Computed values

## Nb3V5O20 (P1)
r2SCAN+U results
remark: without LO-TO splitting
top zone-centre optical mode: 1040 cm-1

## Lu4Li3Na3O9 (P2/m)
HSE06 results
remark: without LO-TO splitting
top zone-centre optical mode: 770 cm-1

## ZnMo3Se4 (P1)
r2SCANh results
remark: without LO-TO splitting
top zone-centre optical mode: 323 cm-1

## Ca2RhVO6 (P21/c)
r2SCANh results
remark: without LO-TO splitting
top zone-centre optical mode: 780 cm-1

## TiZnRbOF5 (Imma)
PBE0 results
remark: without LO-TO splitting
top zone-centre optical mode: 897 cm-1

## Ta2TiO4N2 (P-1)
r2SCANh results
remark: without LO-TO splitting
top zone-centre optical mode: 844 cm-1

## SnTi2Cu2O8 (C2/m)
r2SCAN+U results
remark: without LO-TO splitting
top zone-centre optical mode: 694 cm-1

## LuGd3Ge4O14 (R-3m)
r²SCAN results
remark: without LO-TO splitting
top zone-centre optical mode: 742 cm-1

## HfLiKO3 (Cmcm)
r2SCANh results
remark: without LO-TO splitting
top zone-centre optical mode: 737 cm-1

## ordered AcZrTa0.5Nb0.5O6 (P2)
PBE0 results
remark: without LO-TO splitting
top zone-centre optical mode: 765 cm-1

## cubic BaTiO3 (Pm-3m)
HSE06 results
remark: without LO-TO splitting
top zone-centre optical mode: 478 cm-1
observed: BaTiO3 (P4mm): highest zone-centre phonon = 515 cm⁻¹ (single crystal, Raman)

## GeO2 (I4/m)
B3LYP results
remark: without LO-TO splitting
top zone-centre optical mode: 818 cm-1
observed: GeO2 (rutile, P42/mnm): highest zone-centre phonon = 870 cm⁻¹ (single crystal, B2g, Raman)

## Ti2GaCu2LiO8 (Imm2)
r2SCAN+U results
remark: without LO-TO splitting
top zone-centre optical mode: 706 cm-1

## rhombohedral sodium metaniobate (R3c)
r²SCAN results
remark: without LO-TO splitting
top zone-centre optical mode: 916 cm-1

## barium selenite (BaSeO3) (Cc)
r²SCAN results
remark: without LO-TO splitting
top zone-centre optical mode: 787 cm-1

## Ta2Ti2LaLi3O12 (Pn-3)
HSE06 results
remark: without LO-TO splitting
top zone-centre optical mode: 879 cm-1